Calculated properties

## Li2Zn3SiAs4 (I-42m)
r2SCAN with independent particles and r2SCAN's gap, where absorption reaches 1 per μm results
photon energy at which absorption reaches 1 per μm: 1.17 eV

## CuGeLa3S7 (P6_3)
HSE results
calculated least direct gap: 2.92 eV
measured: band gap 2.57 eV

## Cs4MoO5 (I4)
r²SCAN results
density: 5.04 g/cm³
energy above competing phases: 21 meV/atom
cohesive energy: 4.22 eV/atom

## InMo2O8Tl3 (C2)
r2SCAN+rVV10 results
volume: 18.6 Å³ per atom